We ran RS-DDH on a neutral gallium vacancy (V_{Ga}) (site 5 of 8) in ordered GaP0.875As0.125 (No. 1) (32-atom cell) and found that its theoretical widest gap near the Fermi level is 1.519 eV and its theoretical gap between filled and empty levels is 0.000 eV.

We ran HSE on nickel replacing hafnium (Ni_{Hf}) in HfS3 (No. 11) (1 in 8) (remark: doubtful) and found that its theoretical widest gap near the Fermi level is 0.880 eV. Experimentally, undoped HfS3 (monoclinic P2_1/m, P21/m) has a band gap of 2.45 eV (single crystal, UV-VIS absorption).

We ran GGA-PBEsol on N substituting for O in LaOH (R-3m) (1 in 8) and found that its theoretical widest gap near the Fermi level is 2.518 eV and its theoretical gap between filled and empty levels is 0.019 eV.

When aluminum replacing zinc (Al_{Zn}) in Rb2ZnGeSe4 (No. 121) (1 in 4) is calculated with HSE, the theoretical widest gap near the Fermi level is 2.340 eV and the theoretical gap between filled and empty levels is 0.000 eV.

When sodium replacing lithium (Na_{Li}) (site 1 of 2) in hexagonal LiO (1 in 36) is calculated with r2SCAN+rVV10, the theoretical widest gap near the Fermi level is 2.793 eV and the theoretical gap between filled and empty levels is 2.793 eV. Experiment gives undoped LiO (P63/mmc) an optical gap of 3.0 eV (powder, 295 K, UV/Vis diffuse reflectance).

When a neutral oxygen vacancy (V_{O}) (site 1 of 3) in YGaO3 (No. 15) (40-atom cell) is calculated with HSE, the theoretical widest gap near the Fermi level is 3.619 eV and the theoretical gap between filled and empty levels is 3.619 eV.

When the neutral oxygen self-interstitial (O_{i}) in Cs2U2O7 (No. 12) (33-atom cell) is calculated with DD-r2SCANH, the theoretical widest gap near the Fermi level is 4.396 eV and the theoretical gap between filled and empty levels is 4.396 eV.

We ran mBEEF on polonium replacing tellurium (Po_{Te}) in a sheet of Ti2TeSe6 (1 in 5) and found that its theoretical widest gap near the Fermi level is 0.458 eV and its theoretical gap between filled and empty levels is 0.458 eV.

We ran HSE on a neutral O vacancy (next to 2 Ti and 1 V) in TiVO4 (Pmc21) (24-atom cell) (remark: doubtful) and found that its theoretical widest gap near the Fermi level is 1.315 eV.

We ran HSE on cinnabar-type CdTe and found that its theoretical widest gap near the Fermi level is 0.871 eV and its theoretical gap between filled and empty levels is 0.871 eV. In experiments on CdTe (zincblende, F-43m), the band gap is 1.4 eV.

When a neutral barium vacancy (V_{Ba}) (6-fold site) in Ba4BiI5 (No. 71) (30-atom cell) is calculated with WC, the theoretical widest gap near the Fermi level is 1.185 eV and the theoretical gap between filled and empty levels is 0.066 eV.

We ran r2SCAN50 on chalcopyrite AgInS2 (I-42d) and found that its theoretical widest gap near the Fermi level is 4.226 eV and its theoretical gap between filled and empty levels is 4.226 eV. Experimentally, it has a band gap of 1.87 eV (300 K).

When the neutral indium self-interstitial (In_{i}) in In3Ga4AlN8 (No. 6) (32-atom cell) is calculated with HSE, the theoretical widest gap near the Fermi level is 1.449 eV and the theoretical gap between filled and empty levels is 0.000 eV.

We ran HSE on Ca4BiTe2I (I4/mmm) and found that its theoretical widest gap near the Fermi level is 1.585 eV and its theoretical gap between filled and empty levels is 1.585 eV.

When Sr2FeO3F (No. 107) is calculated with HSE, the theoretical widest gap near the Fermi level is 3.895 eV, the theoretical gap between filled and empty levels is 3.895 eV and the largest spin moment on one atom is 3.977 μB.

When FeSi2 (No. 64) is calculated with DD-RSH-CAM, the theoretical widest gap near the Fermi level is 1.506 eV and the theoretical gap between filled and empty levels is 1.506 eV. In the lab, it shows a band gap of 0.87 eV (direct, optical absorption).

When chromium replacing magnesium (Cr_{Mg}) in B8 MgTe (1 in 24) is calculated with HSE (remark: doubtful), the theoretical widest gap near the Fermi level is 1.232 eV. When undoped MgTe (phase not stated) is measured, the band gap is 3.49 eV.

We ran GW (G0W0 from r2SCAN) on columbite-type SnO2 and found that its theoretical widest gap near the Fermi level is 3.359 eV and its theoretical gap between filled and empty levels is 3.359 eV. Measurements on SnO2 (Pbcn) find a band gap of 3.74 eV (film, optical transmission).

When Ga6Al15Si2P19 (No. 8) (close pair) is calculated with HSE, the theoretical widest gap near the Fermi level is 0.832 eV and the theoretical gap between filled and empty levels is 0.000 eV.

We ran DD-r2SCANH on hafnium replacing titanium (Hf_{Ti}) in TiSiO4 (No. 216) (25% Hf) and found that its theoretical widest gap near the Fermi level is 8.631 eV and its theoretical gap between filled and empty levels is 8.631 eV.

We ran evGW0@PBEsol on ordered Ge1.5Si1.5N4 (No. 174) and found that its theoretical widest gap near the Fermi level is 5.184 eV and its theoretical gap between filled and empty levels is 5.184 eV.

When arsenic replacing phosphorus (As_{P}) (site 2 of 2) in RbNaMg2P2 (No. 99) (25% As) is calculated with r2SCAN+D3(BJ), the theoretical widest gap near the Fermi level is 1.669 eV and the theoretical gap between filled and empty levels is 1.669 eV.

We ran r2SCAN+SOC on tellurium replacing selenium (Te_{Se}) in BaAg2SnS2Se2 (No. 5) (1 in 8) and found that its theoretical widest gap near the Fermi level is 0.671 eV and its theoretical gap between filled and empty levels is 0.671 eV.

When a neutral selenium vacancy (V_{Se}) (site 2 of 6) in WMo3S2Se6 (No. 6) (24-atom cell) is calculated with HSE, the theoretical widest gap near the Fermi level is 0.674 eV and the theoretical gap between filled and empty levels is 0.674 eV.

We ran HSE on B substituting for Ge in Cu2CoGeS4 (I-42m) (1 in 4) (remark: not the ground state; doubtful: the moment doesn't fit the electron count, so bands are partly filled on this k-mesh) and found that its theoretical widest gap near the Fermi level is 1.150 eV, its theoretical gap between filled and empty levels is 0.000 eV, its net spin moment of the cell is 11.5 μB and its largest spin moment on one atom is 2.506 μB.

When kusachiite (Bi2CuO4) is calculated with PBE0 (remark: not the ground state), the theoretical widest gap near the Fermi level is 3.239 eV, the theoretical gap between filled and empty levels is 3.239 eV and the largest spin moment on one atom is 0.712 μB. As measured, Bi2CuO4 (P4/ncc) has a band gap of 1.7 eV and an ordered moment of 0.63 μB (for Cu, very low temperature).

When Bi substituting for Si in SiO2 (I-42d) (1 in 16) is calculated with r2SCAN+rVV10, the theoretical widest gap near the Fermi level is 4.035 eV and the theoretical gap between filled and empty levels is 0.811 eV. When undoped SiO2 (hexagonal, P3121) is measured, the band gap is 8.9 eV (direct).

We ran PBEsol+D3(BJ) on a neutral Br interstitial in CsSn2Br5 (Fmmm) (32-atom cell) and found that its theoretical widest gap near the Fermi level is 2.074 eV and its theoretical gap between filled and empty levels is 0.000 eV. Experiment gives undoped CsSn2Br5 (I4/mcm) an optical gap of 3.3 eV (powder, diffuse reflectance).

We ran HSEsol on antimony replacing tellurium (Sb_{Te}) in a sheet of ZrTeHI (1 in 9) and found that its theoretical widest gap near the Fermi level is 1.319 eV, its theoretical gap between filled and empty levels is 0.556 eV, its net spin moment of the cell is 1 μB and its largest spin moment on one atom is 0.293 μB.

When SnPtS4 (No. 164) is calculated with LDA, the theoretical widest gap near the Fermi level is 0.303 eV and the theoretical gap between filled and empty levels is 0.303 eV.

When a neutral manganese vacancy (V_{Mn}) in a sheet of MnSnS4 (36-atom cell) is calculated with N12-SX (remark: doubtful), the theoretical widest gap near the Fermi level is 0.647 eV and the theoretical gap between filled and empty levels is 0.647 eV.

When Ba substituting for K in KNaLi2S2 (P4mm) (1 in 4) is calculated with r²SCAN, the theoretical widest gap near the Fermi level is 2.982 eV and the theoretical gap between filled and empty levels is 0.000 eV.